{"formula": "indium(II) selenide", "sg": "I4/mmm", "xc": "DFT (r2SCAN)", "net spin moment [μB per atom]": 0.00}
{"formula": "Sm3Pd2Ge3", "sg": "Cmcm", "case": "(010) facet", "xc": "DFT (r2SCAN)", "surface formation energy [J/m²]": 0.94}
{"formula": "Rb16K7CuRh8Cl48", "sg": "Cm", "xc": "DFT (PBEsol)", "formation energy from the elements [eV atom⁻¹]": -1.48}
{"formula": "alpha-CaAlF5", "sg": "C2/c", "xc": "HSEsol", "V/N [Å3/atom]": 12.9, "lab value": "volume = 13.09 Å³/atom (diffraction)"}
{"formula": "Ag8Nb(BC4N4)7(CN)4", "sg": "R3", "xc": "DFT (r2SCAN)", "remark": "the magnetic order is undecided", "highest magnetic moment on any atom [Bohr magnetons]": 0.80, "saturation magnetisation μ_0M_s [T]": 0.02, "E(lowest non-FM order) − E(FM) [meV per magnetic atom]": 0.0}
{"formula": "Sr3AlAs3", "sg": "Cmce", "case": "carbon incorporated on the arsenic sublattice", "xc": "derived from HSE06, and from the study of a defect (r²SCAN+rVV10, against HSE06's band edges)", "ionized C impurity formation energy for E_F at the top of the valence band [eV]": 2.59}
{"formula": "Cu3TaTe4", "sg": "P-43m", "xc": "hybrid DFT (HSE06)", "calculated band gap [eV]": 1.79}
{"formula": "RaCoO2", "sg": "Cmcm", "case": "(110) facet, slab: large", "xc": "RPBE", "RPBE ΔE_ads(*O) [eV]": 0.85}
{"formula": "Ag16In15NbTe24Se8", "sg": "P1", "xc": "r²SCAN+rVV10", "elastic shear modulus [GPa]": 13, "Young's modulus E [GPa]": 36}
{"formula": "SrCaYRuO6", "sg": "Pc", "case": "(11-3) facet", "xc": "DFT (r2SCAN)", "surface formation energy [J/m²]": 1.31}
{"formula": "Co2MnGa", "sg": "P4/mmm", "xc": "DFT (r2SCAN)", "formation energy from the elements [eV atom⁻¹]": -0.19, "lab value": "Co2MnGa (Fm-3m): formation enthalpy = -120 kJ/mol (powder, 298 K, high-temperature direct synthesis calorimetry)"}
{"formula": "Ti3MoIr2", "sg": "P-3m1", "case": "(21-32) surface", "xc": "DFT (r2SCAN)", "surface formation energy [J/m²]": 3.00}
{"formula": "SbTeSe3", "sg": "P2_1/m", "case": "(110) facet", "xc": "r²SCAN+rVV10", "remark": "perhaps lowered by a distortion", "surface formation energy [J/m²]": 0.16}
{"formula": "NaMg4P3", "sg": "P4/mmm", "xc": "hybrid DFT (HSE06)", "calculated band gap [eV]": 1.43}
{"formula": "Ruddlesden-Popper dicalcium manganate", "sg": "I4_1/acd", "xc": "r²SCAN+U", "formation energy from the elements [eV atom⁻¹]": -2.78}
{"formula": "ordered Cd0.5Zn0.5SnSb2", "sg": "I-4", "case": "nitrogen at an interstitial site", "xc": "r²SCAN+rVV10, against HSE06's band edges", "donor level below the CBM [eV]": 0.21, "ionization energy of the deepest defect level, measured from the nearer band edge [eV]": 0.14}
{"formula": "TiPd4Zn3", "sg": "I4/mmm", "xc": "DFT (r2SCAN)", "net spin moment [μB per atom]": 0.00}
{"formula": "Cs4AuCl3", "sg": "Cmmm", "xc": "r²SCAN+rVV10", "net spin moment [μB per atom]": 0.00}
{"formula": "Ge4As2Te7", "sg": "R-3m", "xc": "r²SCAN+D4", "net spin moment [μB per atom]": 0.00}
{"formula": "Ba2MnSi2O7", "sg": "P-421m", "xc": "hybrid DFT (HSE06)", "net spin moment [μB per atom]": 0.00}
{"formula": "chalcopyrite ZnSiAs2", "sg": "I-42d", "case": "(110) surface", "xc": "r²SCAN+rVV10", "electron affinity E_ea calculated with a semilocal XC functional [eV]": 3.84, "ionization energy (IE) calculated with a semilocal XC functional [eV]": 5.20}
{"formula": "rubidium niobate", "sg": "C2/m", "xc": "DFT (r2SCAN)", "V/N [Å3/atom]": 16.7, "lab value": "RbNbO3 (P-1): volume = 17.24 Å³/atom (diffraction)"}
{"formula": "Mn6Ga2N", "sg": "Fm-3m", "xc": "DFT (r2SCAN)", "formation energy from the elements [eV atom⁻¹]": -0.30}
{"formula": "MgNiAl4", "sg": "Cmcm", "case": "(010) facet, spin-restricted", "xc": "DFT (r2SCAN)", "work function φ [eV]": 4.00}
{"formula": "Ba6Ga7O16", "sg": "I-43d", "xc": "DFT (r2SCAN)", "elastic shear modulus [GPa]": 32, "Young's modulus E [GPa]": 86}
{"formula": "iron ditelluride", "sg": "Pnnm", "xc": "LAK", "formation energy from the elements [eV atom⁻¹]": 0.01, "lab value": "FeTe2 (ε, Pnnm): formation enthalpy = -17.3 kcal/mol (298 K)"}
{"formula": "Zr2Ni21B6", "sg": "Fm-3m", "xc": "DFT (r2SCAN)", "V/N [Å3/atom]": 10.0, "lab value": "volume = 10.35 Å³/atom (diffraction)"}
{"formula": "ReHg8As7P8", "sg": "P1", "xc": "hybrid DFT (HSE06)", "calculated minimum direct band gap [eV]": 0.14}
{"formula": "Ca2Sb2O7", "sg": "Imma", "xc": "hybrid DFT (HSE06)", "calculated band gap [eV]": 3.85, "lab value": "band gap = 3.9 eV (weberite)"}
{"formula": "thiazyl fluoride trimer", "sg": "R-3", "case": "(02-21) facet", "xc": "r²SCAN+rVV10", "surface formation energy [J/m²]": 0.15}
{"formula": "potassium strontium orthovanadate", "sg": "Pnma", "case": "(010) facet", "xc": "r²SCAN+rVV10", "surface formation energy [J/m²]": 0.85}
{"formula": "HfTi2O6", "sg": "P4_2/mnm", "case": "(211) facet", "xc": "DFT (r2SCAN)", "surface formation energy [J/m²]": 0.98}